At the GGA-PBEsol level, ilmenite-type MnNiO3 shows a calculated largest gap near EF of 0.743 eV and a calculated gap between the highest occupied and lowest unoccupied levels of 0.743 eV. As measured, MnNiO3 (rhombohedral, R-3) has a band gap of 2.2 eV (nanostructure, UV-visible absorption).
According to DFT-LDA, a sheet of InGaSSe in R3m (1 layer) has a calculated E_gap of 1.9 eV.